{"formula": "BaCa2CuSi2O8", "sg": "P-3m1", "xc": "revTPSS", "mean atomic volume [Å3/atom]": 12.5}
{"formula": "K2CdSiTe4", "sg": "I-42m", "case": "I-42m order with 33% unlike pairs", "xc": "PBEsol", "E_f [eV per atom]": -0.52}
{"formula": "Hf₅ZrGa₂O₂", "sg": "Amm2", "xc": "TM", "remark": "doubtful: it includes the strain energy of another functional's geometry", "E_f [eV per atom]": -1.40}
{"formula": "Ca2BiI", "sg": "P3m1", "xc": "GW (G0W0@PBE)", "theoretical smallest direct gap [eV]": 2.165}
{"formula": "antiperovskite Co₄N", "case": "biaxially strained by +0.75% in the (001) plane", "experimental value": "Co4N (Pm-3m): ordered moment 1.48 μB (film, for Co, 300 K, XMCD)", "xc": "PBEsol+SOC", "mean density of states in a window of roughly ±0.2 eV centred on E_F [states/eV per atom]": 1.364, "maximum site-projected spin moment [Bohr magnetons]": 1.908, "largest single-atom μ_orb (magnitude) [Bohr magnetons]": 0.149}
{"formula": "MgCdPt₃Si", "sg": "R3m", "xc": "PBEsol", "mean atomic volume [Å3/atom]": 16.1}
{"formula": "C₄H₁₂Br₄FeP", "sg": "F-43m", "case": "at 1.5 GPa", "xc": "HISS", "theoretical energy band gap [eV]": 3.49}
{"formula": "PtAu₂AgIn₂", "sg": "R3m", "case": "at 1.5 GPa", "xc": "r2SCAN", "theoretical energy band gap [eV]": 0.00}
{"formula": "V₂Ru₄ZnSi", "sg": "P4/nmm", "case": "+4.5% (100) biaxial strain, out-of-plane dimension fixed", "xc": "r2SCAN", "remark": "doubtful", "strain energy E_s [meV per atom]": 87.13}
{"formula": "Hf₄ZnGaN₂", "sg": "P-6m2", "case": "+3% [11-20] uniaxial strain, lateral dimensions fixed", "xc": "PBEsol", "mean density of states in a window of roughly ±0.2 eV centred on E_F [states/eV per atom]": 0.315, "strain energy E_s [meV per atom]": 11.69, "applied uniaxial stress (σ > 0 for tension) [GPa]": 8.211}
{"formula": "cubic perovskite TlNiF3", "sg": "Pm-3m", "case": "+2% biaxial strain in the (110) plane, other dimensions held", "xc": "MACE-MPA-0 (machine-learned potential)", "strain energy E_s [meV per atom]": 5.514, "average in-plane stress (tensile positive) [GPa]": 2.945}
{"formula": "Chevrel-phase Mo₃Te₄", "case": "biaxially strained by +0.8% in the (11-20) plane", "xc": "r2SCAN0", "strain energy E_s [meV per atom]": 0.140, "average in-plane stress (tensile positive) [GPa]": 0.158}
{"formula": "rock-salt ZnS", "sg": "Fm-3m", "experimental value": "ZnS (8-layer polytype, P63mc): volume 19.71 Å³/atom (diffraction)", "xc": "PET-OMat-S (machine-learned potential)", "mean atomic volume [Å3/atom]": 16.7}
{"formula": "monoclinic CdSiO₃", "case": "+1% [010] uniaxial strain", "xc": "HSEsol", "remark": "doubtful", "hole effective mass m_h* harmonically averaged over directions [m₀]": 3.376}
{"formula": "Ta₂Nb₂MoP₅", "sg": "P-6m2", "case": "P-6m2 ordered phase, 0% dissimilar pairs", "xc": "r2SCAN", "E_f [eV per atom]": -0.97}
{"formula": "Mg₄CrSTe₄", "sg": "I-4", "xc": "r2SCAN", "maximum site-projected spin moment [Bohr magnetons]": 3.802}
{"formula": "FePt₆Ni", "sg": "P4/mmm", "xc": "SCAN", "theoretical energy band gap [eV]": 0.00}
{"formula": "CsRb₂MnO₄", "sg": "I-4", "xc": "PBEsol", "E_f [eV per atom]": -1.68}
{"formula": "Hf₂V₃Co", "sg": "R-3m", "case": "at 15 GPa", "xc": "r2SCAN", "length of lattice vector a [Å]": 4.955, "lattice constant c [Å]": 12.11, "mass density [g/cm³]": 11.00, "mean NN distance [Å]": 2.613, "minimum distance from Hf to its nearest neighbors [Å]": 2.891, "maximum first-shell bond length around hafnium [Å]": 3.051}
{"formula": "ZrV₂C₂", "sg": "Immm", "xc": "RPA@r2SCAN", "E_f [eV per atom]": -0.68}
{"formula": "K₂ZrTiO₆", "sg": "Cm", "case": "+1.6% [100] uniaxial strain", "xc": "r2SCAN", "remark": "doubtful", "hole effective mass m_h* harmonically averaged over directions [m₀]": 4.687}
{"formula": "MnC₁₈N₅H₁₆O₄", "sg": "P-1", "case": "+3% [001] uniaxial strain", "xc": "r2SCAN", "remark": "doubtful", "hole effective mass m_h* harmonically averaged over directions [m₀]": 1.464}
{"formula": "α-Bi", "case": "+1.5% [11-20] uniaxial strain", "xc": "r2SCAN+rVV10", "remark": "doubtful: the k-mesh, or the interpolation on it, may be too coarse", "mean density of states in a window of roughly ±0.2 eV centred on E_F [states/eV per atom]": 0.077}
{"formula": "BiZnPTe", "sg": "R-3m", "xc": "r2SCAN+D3(BJ)", "theoretical smallest direct gap [eV]": 0.765}